Crystal	Space group	System	Functional	Remark	Result	experiment
Mn2CoNi	Pmmm	-	DFT (PBE)	-	density of electronic states g(E) within roughly 0.4 eV on either side of the Fermi level 1.248 states/eV per atom; largest single-site spin moment (m_max) 2.147 μB	-
SnSi3CGe3	Cm	-0.75% uniaxial strain along [010]	GFN1-xTB (tight binding)	-	average volume per atom 20.1 Å3/atom	-
Ag₅CuSn₂	Pmm2	+1% uniaxial strain along [010], other dimensions held	r2SCAN meta-GGA	-	average nearest-neighbor distance 2.901 angstrom; minimum distance from Sn to its nearest neighbors 2.879 angstrom; distance from tin to the furthest atom in its first coordination sphere 3.068 angstrom	-
Cl₄Li₂Mn	Fmmm	+3% biaxial strain in the (001) plane, other dimensions held	DFT (PBE)	-	largest single-site spin moment (m_max) 4.407 μB; strain energy per atom 6.795 meV/atom; mean biaxial stress (tension positive) 1.810 GPa	-
NiRu₃Si₈	Pm3̄m	-	DFT-LDA	-	average volume per atom 14.1 Å3/atom	-
FeCo2Ni	P-6m2	-	EAM (force field)	-	incompressibility 166 GPa	-
CdI2-type titanium ditelluride	-	-	DFT-LDA	-	density of electronic states g(E) within roughly 0.2 eV on either side of the Fermi level 0.487 states/eV per atom; average band velocity magnitude at E_F 4.528 10⁵ m/s	-
CsCl-type AlRu	-	-	DFT (PBE)	-	average volume per atom 13.6 Å3/atom	volume = 13.39 Å³/atom (diffraction)
NiPtSn₂Zr₂	R3m	-3% uniaxial strain along [1-100]	DFT (PBE)	-	average volume per atom 20.5 Å3/atom	-
PdNiGeSi	Pm	-	DFT (PBEsol)	-	average volume per atom 13.9 Å3/atom	-
ClHg₂I	I4mm	+3% uniaxial strain along [110], other dimensions held	DFT-LDA	-	theoretical smallest direct gap 2.292 eV	-
CsCl-type CsAu	Pm-3m	+1% uniaxial strain along [110]	PET-OMAD-S (machine-learned potential)	-	strain energy per atom 0.225 meV/atom; tension-positive uniaxial stress 0.209 GPa	-
titanium dioxide (TiO₂)	P6₂22	-	HSE06 hybrid DFT	-	theoretical E_g 4.88 eV	TiO2 (phase not stated): band gap = 2.9 eV
AlGaN₂	P3m1	on the lattice of InAlN2	DFT (PBE)	-	G_H 93.46 GPa; Young's modulus E in the Hill approximation 202.3 GPa; elastic tensor component C11 224.2 GPa; elastic tensor component C12 25.59 GPa; elastic tensor component C13 6.52 GPa	-
AlMg₁₄Sb	P6̄m2	-	r2SCAN meta-GGA	-	average volume per atom 22.0 Å3/atom	-
CoFeNiPt	Pmm2	-1.6% uniaxial strain along [010]	DFT (PBEsol)	-	net magnetic moment μ 1.36 μB per atom	unstrained CoFeNiPt (alloy, Fm-3m): saturation moment per atom = 1.452 μB (50 K, isothermal magnetization)
Ge₂MgSe₅Sn	P3m1	-	rev-vdW-DF2	doubtful	average nearest-neighbor distance 2.698 angstrom; lattice constant c 15.41 angstrom	-
SnSSe	P2/m	+1% uniaxial strain along [001]	PBE+D3(BJ)	doubtful	mean high-frequency relative permittivity 10.33; isotropically averaged refractive index n(λ → ∞) 3.214	-
barium hafnium sulfide (BaHfS₃)	P6₃/mmc	-	HSE06@PBE	-	theoretical E_g 1.08 eV	-
Mo₂S₅Se₃W₂	-	two-dimensional (2D) nanosheet	HSE06@PBE	doubtful	electron affinity (EA) 3.34 eV	-
calcium bromide chloride (CaBrCl)	P2/m	-2.4% biaxial strain in the (001) plane	DFT (PBEsol)	-	hole effective mass (harmonic mean over directions) 1.414 m_0; strain energy per atom 1.579 meV/atom; mean biaxial stress (tension positive) -0.508 GPa	-
CoNi₂O₆W	R3	at 2 GPa	DFT (PBE)	-	lattice parameter a 5.036 angstrom; lattice constant c 14.11 angstrom; ρ 7.333 g/cc; average nearest-neighbor distance 1.953 angstrom; minimum distance from W to its nearest neighbors 1.896 angstrom; distance from tungsten to the furthest atom in its first coordination sphere 2.014 angstrom	-
CGe₅Pb₂Si₄	P3m1	-	DFT-LDA	-	density of electronic states g(E) within roughly 0.4 eV on either side of the Fermi level 0.378 states/eV per atom	-
tin dioxide (SnO₂)	P3₂21	-	DFT (PBE)	without LO-TO splitting	highest optical phonon frequency at Γ 753 1/cm	SnO2 (rutile, P42/mnm): highest zone-centre phonon = 782 cm⁻¹ (single crystal, B2g, Raman active)
monoclinic hafnium oxide	-	-	PET-OMat-S (machine-learned potential)	-	average volume per atom 11.7 Å3/atom	volume = 11.53 Å³/atom (diffraction)
AsCaMn₂P	P3m1	at 2 GPa	DFT (PBE)	-	net magnetic moment μ 0.00 μB per atom	-
HfTe₆VZr	P3m1	+3% uniaxial strain along [1-100]	PBE+D3(BJ)	-	lattice parameter a 3.869 angstrom; lattice constant c 19.14 angstrom; ρ 7.412 g/cc; average nearest-neighbor distance 2.815 angstrom; minimum distance from Hf to its nearest neighbors 2.856 angstrom; distance from hafnium to the furthest atom in its first coordination sphere 2.877 angstrom	-
AlGa₂P₄Y	Pm	-	DFT (PBEsol)	-	enthalpy of formation -0.50 eV/atom	-
MgO₂Zn	P6̄m2	-0.8% uniaxial strain along [0001]	PBEsol+D3(BJ)	-	average volume per atom 10.9 Å3/atom	-
Ge₂SeTe	R3̄m	-	DFT (PBE)	-	theoretical E_g 0.28 eV	-
Cr2WMoN4	Pmm2	+1.5% biaxial strain in the (001) plane, other dimensions held	r2SCAN meta-GGA	-	net magnetic moment μ 0.47 μB per atom	-
La2Ni2I	P-6m2	-2.25% biaxial strain in the (11-20) plane	PBEsol+SOC	-	density of electronic states g(E) within roughly 0.2 eV on either side of the Fermi level 0.925 states/eV per atom	-